{"compound": "Ni", "space_group": "Im-3m", "method": "PET-OMat-S (machine-learned potential)", "volume [Å³/atom]": 10.8, "experiment": "Ni (Fm-3m): volume = 10.94 Å³/atom (293 K, diffraction)"}
{"compound": "2H-tin disulfide", "space_group": "P3̄m1, trigonal", "method": "PET-OMAD-S+D3(BJ) (machine-learned potential)", "volume [Å³/atom]": 21.0}
{"compound": "Ba₃SrSn₄O₁₂", "space_group": "Pmm2, orthorhombic", "method": "rigid-ion Morse (force field)", "remark": "doubtful", "volume [Å³/atom]": 13.9}
{"compound": "Pb₂SSe", "space_group": "P4/mmm, tetragonal", "method": "DFT-r2SCAN", "volume [Å³/atom]": 28.1}